Simulation summary

## HgTe in F-43m, -1.5% uniaxial strain along [110]
GGA-PBEsol results
remark: without LO-TO splitting
highest-frequency Γ mode without LO–TO splitting: 112 cm^-1
observed: HgTe (zinc blende, F-43m): highest zone-centre phonon = 116 cm⁻¹ (film, 1.5 K, resonant Raman scattering)

## monoclinic ordered Zr<sub>0.5</sub>Ti<sub>0.5</sub>Se<sub>3</sub> in Pm
r2SCAN+D3(BJ) results
density ρ: 5.578 g cm⁻³
average nearest-neighbor distance: 2.497 Å
lattice constant a: 5.375 Å
b-axis lattice constant: 3.656 Å
c: 9.368 Å
β angle of the conventional unit cell: 97.54 degrees

## rhombohedral Sc<sub>2</sub>PbSnO<sub>6</sub> in R-3
TM results
remark: doubtful: it includes the strain energy of another functional's geometry
E<sub>form</sub>: -2.5 eV/atom

## LaInO3 in P63/mmc
GGA-PBEsol results
lowest optical phonon frequency at Γ (imaginary shown as negative): 69.59 cm^-1

## rhombohedral Ge<sub>4</sub>C in R3m, +3% biaxial strain in the (0001) plane
DFT-LDA results
density of electronic states g(E) within roughly 0.2 eV on either side of the Fermi level: 0.096 states/eV per atom

## tetragonal V<sub>3</sub>Cu<sub>2</sub> in I4/mmm, at 4 GPa
r2SCAN+rVV10 results
average volume per atom: 12 Å³ per atom

## Nb2PbC in P63/mmc
r²SCAN results
E<sub>form</sub>: -0.4 eV/atom

## trigonal Y<sub>3</sub>AsBi<sub>2</sub> in P-3m1
DFT-LDA results
density of electronic states g(E) within roughly 0.2 eV on either side of the Fermi level: 0.182 states/eV per atom

## Sc2TaAsO8 in Cmmm
N12 results
relative permittivity ε<sub>r</sub> (electronic contribution, averaged over directions): 5.125
directionally averaged long-wavelength refractive index: 2.264

## monoclinic Mg<sub>6</sub>S<sub>2</sub>Te<sub>3</sub>Se in Cm
r²SCAN results
average volume per atom: 29 Å³ per atom

## tetragonal MgS in P4<sub>2</sub>/mnm, -2% biaxial strain in the (110) plane
r²SCAN results
remark: without LO-TO splitting
highest-frequency Γ mode without LO–TO splitting: 389 cm^-1
observed: unstrained MgS (Fm-3m): highest zone-centre phonon = 240 cm⁻¹ (infrared spectroscopy)

## NaBSiS4 in I-4
GGA-PBEsol results
elastic stiffness c13: 33.01 GPa
elastic stiffness c33: 53.31 GPa
elastic stiffness c44: 20.25 GPa
Hill-averaged Poisson ratio: 0.320
v<sub>L</sub> (polycrystal): 5.461 km/s
transverse sound velocity v<sub>t</sub> of the polycrystalline aggregate: 2.807 km/s

## tetragonal SrHfO<sub>3</sub> in I4/mcm
GGA-PBEsol results
lowest optical phonon frequency at Γ (imaginary shown as negative): -79.73 cm^-1
relative permittivity ε<sub>r</sub> (electronic contribution, averaged over directions): 4.485
directionally averaged long-wavelength refractive index: 2.118
linear birefringence (e-ray index minus o-ray index): 0.034

## ZnSc2HfO6 in R-3
r²SCAN results
remark: without LO-TO splitting
highest-frequency Γ mode without LO–TO splitting: 662 cm^-1

## RbLiCdS2 in I-4m2
HSE results
lattice constant a: 4.208 Å
c: 13.96 Å
density ρ: 3.612 g cm⁻³
average nearest-neighbor distance: 2.760 Å

## tetragonal LuTi<sub>2</sub>Ga<sub>4</sub> in I4/mmm, +1.2% uniaxial strain along [001]
r2SCAN+D3(BJ)-ATM results
density of electronic states g(E) within roughly 0.2 eV on either side of the Fermi level: 0.713 states/eV per atom
E<sub>strained</sub> − E<sub>unstrained</sub>: 1.100 meV atom⁻¹
longitudinal stress in uniaxial tension (+) or compression (−): 1.782 GPa

## rutile GeO<sub>2</sub>, +4.5% shear strain between [001] and [110]
r2SCAN+D3(BJ) results
E<sub>strained</sub> − E<sub>unstrained</sub>: 9.445 meV atom⁻¹
shear stress: 7.280 GPa

## monoclinic ordered InP<sub>0.8</sub>Sb<sub>0.2</sub> in Cm, +1% uniaxial strain along [100]
r²SCAN results
lattice constant a: 14.28 Å
b-axis lattice constant: 4.263 Å
c: 10.46 Å
density ρ: 4.938 g cm⁻³
average nearest-neighbor distance: 2.588 Å
shortest bond length from P to its first coordination sphere: 2.560 Å

## FrCsAt2 in P4/mmm
optB86b-vdW results
lowest optical phonon frequency at Γ (imaginary shown as negative): 30.39 cm^-1

## monoclinic ordered Hg<sub>0.75</sub>Zn<sub>0.25</sub>Te in Pm, -3.6% uniaxial strain along [100], other dimensions held
HSE results
theoretical bandgap: 0.6 eV

## rhombohedral SrCu<sub>4</sub>P<sub>2</sub> in R-3m
MACE-MPA-0 (machine-learned potential) results
bulk modulus: 85 GPa

## HfAgZn2 in Fm-3m
PBEsol+SOC results
average volume per atom: 16 Å³ per atom

## cubic ScHfAu<sub>2</sub> in Fm-3m
GGA-PBEsol results
bulk modulus: 139 GPa

## orthorhombic Pd<sub>2</sub>B in Pnnm
GGA-PBEsol results
average volume per atom: 12 Å³ per atom
observed: volume = 12.47 Å³/atom (diffraction)